DFT results

vacancy-ordered double perovskite cesium hexaiodoplatinate(IV) (+2.4% biaxial strain in the (111) plane, other dimensions held) was studied in DFT-r2SCAN, where its electron band mass equals 0.46 m_e.

Fe2 Mn1 Pd5 Pt4 [Pmmm] was studied in DFT-PBEsol, where its E_form equals -0.18 eV/atom.

Li8 O6 V1 [R-3] was studied in DFT (LDA), where its highest spin magnetic moment among all atomic sites equals 0.887 μ_B.

Within DFT-PBEsol, ordered Zr0.75Ti0.25O2 [Pmmm] is found to have a computed E_gap of 1.73 eV.

V2Sn2S7Se [P3m1] was studied in r2SCAN+D3(BJ)-ATM, where its magnetization M equals 0.18 Bohr magnetons per atom.

Be1 Pb4 S1 Se4 [I4mm] (at 1.5 GPa) was studied in rev-vdW-DF2, where its volume change equals -3.492 %.

Sr2TiPbO6 [Fm-3m] was studied in WC (remark: without LO-TO splitting), where its highest Γ-point phonon frequency equals 803 cm^-1.

Within DFT-r2SCAN, ordered Cd0.5Zn0.5Te [Pmn2_1] (+1% biaxial strain in the (001) plane) is found to have a cell volume per atom of 32.2 Å^3/atom.

Within CHGNet 0.3.0 (machine-learned potential), CdInTeSe [P4/mmm] (+1.5% uniaxial strain along [110]) is found to have an energy difference ΔE with respect to the unstrained lattice of -0.596 meV atom⁻¹ and an applied uniaxial stress (σ > 0 for tension) of -0.408 GPa.

Sr2HfGeO6 [Fm-3m] (on the lattice of Sr2HfSnO6) was studied in DFT-r2SCAN, where its computed E_gap equals 3.96 eV.

Ge4 Se1 Sn1 Te4 [Cm] (+1% biaxial strain in the (010) plane) was studied in GLLB-SC, where its computed direct gap E_g,dir equals 0.848 eV.

V6O13 (hexavanadium tridecaoxide) [C2/m] (-0.5% biaxial strain in the (001) plane) was studied in DFT-PBE, where its d_max from O to its first coordination shell equals 2.086 Å and its strain perpendicular to the (001) plane equals 0.513 %.

Within DFT-PBEsol, ordered Ga0.5Al0.5Sb [P3m1] is found to have a harmonic mean of the directional hole effective masses of 0.086 m_e.

Within PET-OMat-S (machine-learned potential), Ag1 Cl6 K2 Sb1 [Fm-3m] (at 4 GPa) (remark: without LO-TO splitting) is found to have a highest Γ-point phonon frequency of 322 cm^-1.

Within DFT-PBE, Ba2 O9 Sr1 Ti3 [P4mm] is found to have a cell volume per atom of 13.0 Å^3/atom.

Within DFT-PBE, Cd1 N2 Zr1 [R-3m] is found to have a Voigt–Reuss–Hill shear modulus of 55.33 GPa, an E_VRH of 149.6 GPa, a stiffness matrix element C11 of 352.8 GPa, a stiffness matrix element C12 of 105.8 GPa and a stiffness matrix element C13 of 89.18 GPa.

Within vdW-DF2, Pt1 Se1 Te1 [P3m1] (at 2 GPa) (remark: doubtful: it relaxed to a cell whose proportions differ from the given one's by over 8%; without LO-TO splitting) is found to have a highest Γ-point phonon frequency of 179 cm^-1.

K2 Li1 O6 Os2 [R-3] was studied in SevenNet-l3i5 (machine-learned potential), where its cell volume per atom equals 14.1 Å^3/atom.

Within PBE+D3(BJ), CuAlCl4 (cuprous tetrachloroaluminate) [P2/m] is found to have an electron band mass of 0.47 m_e.

Within DFT (LDA), NiTe2 (nickel ditelluride) [P6_3/mmc] is found to have a computed E_gap of 0.00 eV. Experiment gives NiTe2 (P-3m1) a band gap of 0 eV (a metal, no gap).

Fe1 O3 Ti1 [Cmcm] was studied in DFT-PBE (remark: doubtful: it includes the strain energy of another functional's geometry), where its ΔE relative to Pnma equals 36.87 meV atom⁻¹.

NaBiO3 (sodium metabismuthate) [R-3] (on the lattice of NaNbO3) was studied in DFT-PBEsol, where its computed E_gap equals 1.68 eV. When unstrained NaBiO3 (R-3) is measured, the band gap is 2.53 eV.

AgAuCuSn [P3m1] (-1% biaxial strain in the (0001) plane) was studied in DFT-r2SCAN, where its strain perpendicular to the (0001) plane equals 0.860 %.

Within DFT-PBE, hcp caesium is found to have a minimum optical phonon frequency ω_min at the Γ point (imaginary modes negative) of 14.00 cm^-1.

GeC5 [P3m1] (-1.2% biaxial strain in the (0001) plane) was studied in DFT-PBEsol, where its length of lattice vector a equals 2.733 Å, its lattice parameter c equals 6.906 Å, its density equals 4.930 g cm⁻³, its mean NN distance equals 1.586 Å, its minimum first-shell coordination distance d_min of C equals 1.498 Å and its d_max from C to its first coordination shell equals 1.660 Å.

Within PET-MAD-S 1.6 (machine-learned potential), ZnSiN2 (zinc silicon nitride) [P3m1] is found to have a stiffness matrix element C44 of 82.59 GPa.

Br1 K10 N3 [P-6m2] was studied in PET-OMAD-S (machine-learned potential), where its E_form equals 0.16 eV/atom.

Within DFT-r2SCAN, V2Mo2Ge3Si5 [Amm2] is found to have a density of 6.605 g cm⁻³, a mean NN distance of 2.582 Å, a length of lattice vector a of 9.088 Å, a lattice parameter b of 4.550 Å, a lattice parameter c of 7.929 Å and an average V-site bond length (10 nearest neighbors) of 2.622 Å.

Co1 Rh1 [P-6m2] (-2% biaxial strain in the (0001) plane) was studied in DFT-PBEsol, where its D(E) averaged from about 0.2 eV below to about 0.2 eV above E_F equals 1.169 states/eV per atom, its mean Fermi speed equals 3.498 10⁵ m/s, its spin polarisation near the Fermi level equals -14.80 % and its highest spin magnetic moment among all atomic sites equals 1.917 μ_B.

Na2PdI6 [I4/mmm] was studied in BLYP (remark: doubtful: the gap is so narrow that the bands may be crossed or inverted), where its computed direct gap E_g,dir equals 0.481 eV.

Within MACE-MPA-0 (machine-learned potential), Li7 Mn4 O12 Rh1 [C2] is found to have a B_0 of 120 GPa.

Within DFT-PBEsol, In1 O3 Sc1 [R3c] (remark: without LO-TO splitting) is found to have a highest Γ-point phonon frequency of 624 cm^-1.